First-principles data

formula & space group & theory & remark & result & lab value \\
\hline
MgGa2SnO6 & R3, no. 146 & DFT-HSE06 & - & high-frequency dielectric constant ε_∞ 3.70; refractive index (RI) 1.92; birefringence Δn 0.032; below-bandgap Fresnel reflectance 0.100; high-frequency polarizability α_∞ 11.8 Å³ per formula unit & - \\
MgZrPd2Sb2 & I-42d & DFT-r2SCAN & - & high-frequency dielectric constant ε_∞ 19.0; ε_ion 4.21; refractive index (RI) 4.36; birefringence Δn 0.001; below-bandgap Fresnel reflectance 0.393; high-frequency polarizability α_∞ 26.1 Å³ per formula unit & - \\
CsPdAlF6 & Pnma, no. 62 & r2SCAN and HSE06 & - & high-frequency dielectric constant ε_∞ 2.30; ε_ion 4.52; refractive index (RI) 1.52; birefringence Δn 0.058; below-bandgap Fresnel reflectance 0.042; high-frequency polarizability α_∞ 10.0 Å³ per formula unit & - \\
cubic perovskite RbMgF3 & Pm-3m, no. 221 & DFT-HSE06 & - & high-frequency dielectric constant ε_∞ 2.11; refractive index (RI) 1.45; birefringence Δn 0.000; below-bandgap Fresnel reflectance 0.034; high-frequency polarizability α_∞ 4.31 Å³ per formula unit & - \\
batisite (Na2BaTi2Si4O14) & Ima2, no. 46 & DFT-r2SCAN & has imaginary modes & high-frequency dielectric constant ε_∞ 3.09; refractive index (RI) 1.76; birefringence Δn 0.033; below-bandgap Fresnel reflectance 0.076; high-frequency polarizability α_∞ 28.8 Å³ per formula unit; highest polar LO phonon frequency 1235 cm^-1 & refractive index 1.732 (batisite, at 589 nm, middle principal value) \\
delta-LaB3O6 & - & DFT-r2SCAN & - & high-frequency dielectric constant ε_∞ 3.51; ε_ion 10.5; refractive index (RI) 1.87; birefringence Δn 0.041; below-bandgap Fresnel reflectance 0.092; high-frequency polarizability α_∞ 9.90 Å³ per formula unit & LaB3O6 (monoclinic, C2/c): refractive index 1.798 (single crystal, at 589 nm, greatest principal value) \\
BiCuIrO5 & Cc & DFT-HSE06 & - & high-frequency dielectric constant ε_∞ 11.9; refractive index (RI) 3.46; birefringence Δn 1.900; below-bandgap Fresnel reflectance 0.304; high-frequency polarizability α_∞ 19.7 Å³ per formula unit & - \\
hexagonal Ga2S3 & - & DFT-r2SCAN & - & high-frequency dielectric constant ε_∞ 5.47; ε_ion 3.82; refractive index (RI) 2.34; birefringence Δn 0.031; below-bandgap Fresnel reflectance 0.161; high-frequency polarizability α_∞ 15.7 Å³ per formula unit & Ga2S3 (β, monoclinic, Cc): size of the birefringence 0.0239 (single crystal); Ga2S3 (γ, F-43m): electronic permittivity 5.8 (298 K, infrared reflectivity) \\
Cu3(OH)2F4 & P21/c, no. 14 & DFT-HSE06 & - & high-frequency dielectric constant ε_∞ 2.69; refractive index (RI) 1.64; birefringence Δn 0.082; below-bandgap Fresnel reflectance 0.059; high-frequency polarizability α_∞ 9.56 Å³ per formula unit & - \\
Ca2CuO2F2 & I4/mmm, no. 139 & DFT-HSE06 & - & high-frequency dielectric constant ε_∞ 3.47; refractive index (RI) 1.86; birefringence Δn 0.327; below-bandgap Fresnel reflectance 0.091; high-frequency polarizability α_∞ 9.35 Å³ per formula unit & - \\
Rb2CuCl4 & Cmce, no. 64 & DFT-HSE06 & - & high-frequency dielectric constant ε_∞ 2.94; refractive index (RI) 1.72; birefringence Δn 0.030; below-bandgap Fresnel reflectance 0.069; high-frequency polarizability α_∞ 18.1 Å³ per formula unit & - \\
UTi2O6 & C2/m, no. 12 & DFT-HSE06 & - & high-frequency dielectric constant ε_∞ 4.93; refractive index (RI) 2.22; birefringence Δn 0.087; below-bandgap Fresnel reflectance 0.144; high-frequency polarizability α_∞ 15.3 Å³ per formula unit & - \\
Ca2AuAs & Fm-3m, no. 225 & DFT-r2SCAN & - & high-frequency dielectric constant ε_∞ 27.4; ε_ion 22.2; refractive index (RI) 5.23; birefringence Δn 0.000; below-bandgap Fresnel reflectance 0.461; high-frequency polarizability α_∞ 20.2 Å³ per formula unit & - \\
monoclinic LaTaO4 & - & DFT-HSE06 & - & high-frequency dielectric constant ε_∞ 4.40; refractive index (RI) 2.10; birefringence Δn 0.043; below-bandgap Fresnel reflectance 0.125; high-frequency polarizability α_∞ 10.4 Å³ per formula unit & electronic permittivity 4.63 (monoclinic P21/c, ceramic, 300 K, infrared reflectivity fit) \\
YFeTeO6 & P-31c & DFT-HSE06 & - & high-frequency dielectric constant ε_∞ 3.85; refractive index (RI) 1.96; birefringence Δn 0.164; below-bandgap Fresnel reflectance 0.106; high-frequency polarizability α_∞ 13.0 Å³ per formula unit & - \\
TaVO4 & I41md & DFT-HSE06 & - & high-frequency dielectric constant ε_∞ 5.07; refractive index (RI) 2.25; birefringence Δn 0.041; below-bandgap Fresnel reflectance 0.148; high-frequency polarizability α_∞ 9.15 Å³ per formula unit & - \\
K2MoO2S2 & C2/c, no. 15 & r2SCAN and r2SCAN+rVV10 & - & high-frequency dielectric constant ε_∞ 3.50; ε_ion 2.71; refractive index (RI) 1.87; birefringence Δn 0.332; below-bandgap Fresnel reflectance 0.092; high-frequency polarizability α_∞ 17.0 Å³ per formula unit & - \\
Ba3OS2 & P-3m1, no. 164 & r2SCAN and r2SCAN+rVV10 & - & high-frequency dielectric constant ε_∞ 4.42; ε_ion 20.7; refractive index (RI) 2.10; birefringence Δn 0.016; below-bandgap Fresnel reflectance 0.126; high-frequency polarizability α_∞ 21.5 Å³ per formula unit & - \\
MgCd4S5 & I-4, no. 82 & r2SCAN and r2SCAN+rVV10 & - & high-frequency dielectric constant ε_∞ 5.04; ε_ion 3.20; refractive index (RI) 2.24; birefringence Δn 0.000; below-bandgap Fresnel reflectance 0.147; high-frequency polarizability α_∞ 33.5 Å³ per formula unit & - \\
cubic struvite analogue CsMgAsO4·6H2O & - & DFT-r2SCAN & has imaginary modes & high-frequency dielectric constant ε_∞ 2.30; refractive index (RI) 1.52; birefringence Δn 0.000; below-bandgap Fresnel reflectance 0.042; high-frequency polarizability α_∞ 19.0 Å³ per formula unit; highest polar LO phonon frequency 3288 cm^-1 & - \\
InSbSe4 & P2/m, no. 10 & DFT-HSE06 & - & high-frequency dielectric constant ε_∞ 11.3; refractive index (RI) 3.36; birefringence Δn 0.214; below-bandgap Fresnel reflectance 0.293; high-frequency polarizability α_∞ 28.8 Å³ per formula unit & - \\
SrCuSeF & P4/nmm & DFT-r2SCAN & - & high-frequency dielectric constant ε_∞ 5.33; ε_ion 6.98; refractive index (RI) 2.31; birefringence Δn 0.385; below-bandgap Fresnel reflectance 0.156; high-frequency polarizability α_∞ 10.2 Å³ per formula unit & - \\
BaU2O7 & I41/amd & DFT-r2SCAN & - & high-frequency dielectric constant ε_∞ 4.29; ε_ion 13.3; refractive index (RI) 2.07; birefringence Δn 0.295; below-bandgap Fresnel reflectance 0.122; high-frequency polarizability α_∞ 19.2 Å³ per formula unit & - \\
Sc2Ge2O7 & Fd-3m, no. 227 & DFT-r2SCAN & has imaginary modes & high-frequency dielectric constant ε_∞ 4.40; refractive index (RI) 2.10; birefringence Δn 0.000; below-bandgap Fresnel reflectance 0.126; high-frequency polarizability α_∞ 14.1 Å³ per formula unit; highest polar LO phonon frequency 776 cm^-1 & Sc2Ge2O7 (C2/m): refractive index 1.847 \\